First-principles data

## Fe2Co3Sn (P-3m1), lattice fixed to that of Fe2Co3Ge
TM results
net magnetic moment: 1.66 μB per atom

## Mo2SnC (P-6m2)
r2SCAN results
density of states within about 0.2 eV of the Fermi level: 0.722 states/eV per atom
mean Fermi velocity: 4.520 10⁵ m/s
Drude plasma energy (mean over directions): 5.548 eV
Drude plasma energy (in the basal plane): 6.115 eV
Drude plasma energy (along c): 4.187 eV
resistivity times mean free path, ρλ (mean over directions): 8.306 10⁻¹⁶ Ω m²

## Mo2BSn (P63/mmc)
r2SCAN results
resistivity at 300 K: 35.6 μΩ cm

## Al2S3 (C2/m)
PBEsol results
calculated band gap: 1.62 eV
lab value: Al2S3 (wurtzite): band gap = 4.1 eV (298 K)

## Nb4Pt (Fmmm)
r2SCAN+D3(BJ)+SOC results
density of states within about 0.4 eV of the Fermi level: 0.966 states/eV per atom

## Rb2PbCd2Se4 (C2/m)
r2SCAN results
formation energy: -0.99 eV per atom

## CsRbIn2I6 (Cm), lattice fixed to that of CsRbIn2Br6
DSH results
calculated smallest direct gap: 3.557 eV

## BaMgPH (P3m1)
mBEEF results
volume: 21.6 Å³ per atom

## Ru4Zn3NiP4 (P-43m)
r2SCAN results
formation energy: -0.23 eV per atom

## Hf2TiV3In2C2 (Fmmm)
HSE06 results
density of states within about 0.4 eV of the Fermi level: 0.441 states/eV per atom
highest zone-centre vibration of the computed cell: 690.3 cm⁻¹

## Sn4ZrS4Se6 (P3m1)
optB88-vdW results
calculated band gap: 0.51 eV

## Ta3Ru (Pm-3n), lattice fixed to that of Mo3Ru
HSE06 results
density of states within about 0.2 eV of the Fermi level: 0.439 states/eV per atom

## TaNbCo2SiGe (I-4)
DD-r2SCANH results
calculated band gap: 1.60 eV

## L10 FePt (P4/mmm)
HSE06 results
net magnetic moment: 1.82 μB per atom
lab value: net moment = 1.7 μB/atom

## MnZnSe2 (R-3m)
r2SCAN results
remark: not the ground state
net magnetic moment: 1.25 μB per atom

## Hf2MoCu (Fm-3m), lattice fixed to that of Hf2MoPd
HSE06 results
calculated band gap: 0.00 eV